Calculated properties

crystal & space group & method & remark & formation energy from the elements [eV atom⁻¹] & experimental value \\
\hline
trigonal ordered InAs0.5Sb0.5 & P3m1 & PBE & - & -0.16 & - \\
monoclinic AgO8W2Y & C2/m & r2SCAN & doubtful: it includes the strain energy of another functional's geometry & -2.48 & - \\
tetragonal GeMg8Si2Sn & I4/mmm & optB88-vdW & - & -0.23 & - \\
rhombohedral Co2LaO6Y & R32 & PBEsol & doubtful: it includes the strain energy of another functional's geometry & -2.30 & - \\
hexagonal AgAsBa & P63/mmc & PET-MAD-S 1.6 (machine-learned potential) & - & -0.96 & - \\
orthorhombic IrO4Ti & Cmmm & PBEsol & - & -1.94 & - \\
monoclinic GeSi7TaW3 & Cm & PBE & - & -0.30 & - \\
monoclinic ordered Hf0.5Ti0.5O2 & Pc & PBE & - & -3.29 & HfTiO4 (orthorhombic alpha-PbO2 type, disordered, Pbcn): formation enthalpy = -2034 kJ/mol (powder, 298 K, oxide-melt solution calorimetry with tabulated oxide enthalpies) \\